Q: What does PBE give for AsEuO4 (I4_1/amd)?
A: The largest local moment is 6.03 μB, the saturation magnetic polarisation J_s is 0.81 T, the absolute value of the spin polarization at E_F is 100 % and the energetic preference for ferromagnetism over the lowest-lying alternative ordering is 23 meV per magnetic atom.

Q: What does PBE give for cerium cobalt boride (CeCo4B) (P6/mmm)?
A: The largest local moment is 1.45 μB, the saturation magnetic polarisation J_s is 0.37 T and the absolute value of the spin polarization at E_F is 67 %.
Measurements on it find a saturation moment per atom of 0.183 μB (CeCo4B type).

Q: What does PBE give for cesium platinum chromium sulfide (Cs4Pt3Cr3S8) (Cmm2)?
A: The largest local moment is 2.97 μB, the saturation magnetic polarisation J_s is 0.00 T and the energetic preference for ferromagnetism over the lowest-lying alternative ordering is -175 meV per magnetic atom.

Q: What does r2SCAN+rVV10 give for Gd(OH)2Cl·H2O (C2/m)?
A: The largest local moment is 6.89 μB, the saturation magnetic polarisation J_s is 0.00 T and the energetic preference for ferromagnetism over the lowest-lying alternative ordering is -1 meV per magnetic atom.

Task: estimate the r2SCAN+U result for MgAlCrO4 (Imma).
Answer: largest local moment 2.42 μB, saturation magnetic polarisation J_s 0.00 T and energetic preference for ferromagnetism over the lowest-lying alternative ordering -38 meV per magnetic atom

Q: What does PBE give for CuO5Se2 (C2/c)?
A: The largest local moment is 0.52 μB, the saturation magnetic polarisation J_s is 0.00 T and the energetic preference for ferromagnetism over the lowest-lying alternative ordering is -57 meV per magnetic atom.
In experiments on it, the ordered moment is 0.52 μB (monoclinic, single crystal, for Cu, 6 K, single-crystal neutron diffraction).

Task: estimate the HSE06 result for sodium manganese fluoride (NaMnF5) (Immm).
Answer: largest local moment 2.45 μB, saturation magnetic polarisation J_s 0.00 T and energetic preference for ferromagnetism over the lowest-lying alternative ordering -9 meV per magnetic atom

Task: estimate the PBE result for Fe7W6 mu phase.
Answer: largest local moment 1.64 μB, saturation magnetic polarisation J_s 0.15 T and absolute value of the spin polarization at E_F 4 %

Task: estimate the r2SCAN+U result for potassium silver iron oxide (KAgFe2O4) (P-3m1).
Answer: largest local moment 4.02 μB, saturation magnetic polarisation J_s 0.00 T and energetic preference for ferromagnetism over the lowest-lying alternative ordering -2 meV per magnetic atom

Q: What does r2SCAN give for β-FeHTi (Pmma)?
A: The largest local moment is 1.61 μB, the saturation magnetic polarisation J_s is 0.39 T, the absolute value of the spin polarization at E_F is 29 % and the energetic preference for ferromagnetism over the lowest-lying alternative ordering is 51 meV per magnetic atom.

Q: What does PBE give for Cu3Li5O10 (C2/m)?
A: The largest local moment is 0.36 μB, the saturation magnetic polarisation J_s is 0.13 T, the absolute value of the spin polarization at E_F is 69 % and the energetic preference for ferromagnetism over the lowest-lying alternative ordering is 0.0 meV per magnetic atom.

Q: What does r2SCAN give for As2Ba3Mn4P4 (Pmm2)?
A: The largest local moment is 3.75 μB, the saturation magnetic polarisation J_s is 0.00 T and the energetic preference for ferromagnetism over the lowest-lying alternative ordering is -515 meV per magnetic atom.

Task: estimate the r2SCAN result for manganese chromium oxide (MnCrO2) (C2/c).
Answer: largest local moment 4.04 μB, saturation magnetic polarisation J_s 0.28 T and energetic preference for ferromagnetism over the lowest-lying alternative ordering -155 meV per magnetic atom

Task: estimate the r2SCAN+U result for manganese vanadium fluoride (Mn2VF6) (P-31m).
Answer: largest local moment 4.27 μB, saturation magnetic polarisation J_s 0.72 T and energetic preference for ferromagnetism over the lowest-lying alternative ordering -8 meV per magnetic atom

Task: estimate the r2SCAN+U result for cesium cobalt aluminum oxide (Cs2CoAlO4) (C2).
Answer: largest local moment 2.74 μB, saturation magnetic polarisation J_s 0.00 T and energetic preference for ferromagnetism over the lowest-lying alternative ordering -213 meV per magnetic atom

Q: What does r2SCAN+U give for Br2CoI4Th (C2) (remark: the magnetic order is undecided)?
A: The largest local moment is 2.66 μB, the saturation magnetic polarisation J_s is 0.00 T and the energetic preference for ferromagnetism over the lowest-lying alternative ordering is 0.0 meV per magnetic atom.

Task: estimate the r2SCAN result for CoRh3 intermetallic (P6_3/mmc).
Answer: largest local moment 2.28 μB, saturation magnetic polarisation J_s 0.85 T, absolute value of the spin polarization at E_F 14 % and energetic preference for ferromagnetism over the lowest-lying alternative ordering 32 meV per magnetic atom

Q: What does r2SCAN give for MnCu4In (P63mc)?
A: The largest local moment is 4.20 μB, the saturation magnetic polarisation J_s is 0.60 T, the absolute value of the spin polarization at E_F is 34 % and the energetic preference for ferromagnetism over the lowest-lying alternative ordering is 50 meV per magnetic atom.
Experiment gives it an ordered moment of 4.5 μB (for Mn, at 22 K, by neutron diffraction).

Q: What does r2SCAN give for GeMn2Ni2Se (P-4m2)?
A: The largest local moment is 3.78 μB, the saturation magnetic polarisation J_s is 1.05 T, the absolute value of the spin polarization at E_F is 64 % and the energetic preference for ferromagnetism over the lowest-lying alternative ordering is 133 meV per magnetic atom.

Task: estimate the r2SCAN result for Ba3CoLiO8V (P3m1).
Answer: largest local moment 2.89 μB, saturation magnetic polarisation J_s 0.00 T and energetic preference for ferromagnetism over the lowest-lying alternative ordering -20 meV per magnetic atom

Q: What does r2SCAN give for B2NbSiZr4 (I4/mcm)?
A: The largest local moment is 0.12 μB, the saturation magnetic polarisation J_s is 0.08 T, the absolute value of the spin polarization at E_F is 14 % and the energetic preference for ferromagnetism over the lowest-lying alternative ordering is 2 meV per magnetic atom.

Task: estimate the r2SCAN result for rubidium iron molybdenum oxide (RbFeMo2O8) (P-3).
Answer: largest local moment 3.94 μB, saturation magnetic polarisation J_s 0.00 T and energetic preference for ferromagnetism over the lowest-lying alternative ordering -6 meV per magnetic atom
In experiments on it, the ordered moment is 3.9 μB (for Fe).

Task: estimate the r2SCAN+U result for Mn2SbO6 (P42/mnm).
Answer: largest local moment 3.16 μB, saturation magnetic polarisation J_s 0.86 T, absolute value of the spin polarization at E_F 100 % and energetic preference for ferromagnetism over the lowest-lying alternative ordering 21 meV per magnetic atom

Task: estimate the r2SCAN result for YMnZn intermetallic (P6_3/mmc).
Answer: largest local moment 4.06 μB, saturation magnetic polarisation J_s 0.73 T, absolute value of the spin polarization at E_F 44 % and energetic preference for ferromagnetism over the lowest-lying alternative ordering 91.5 meV per magnetic atom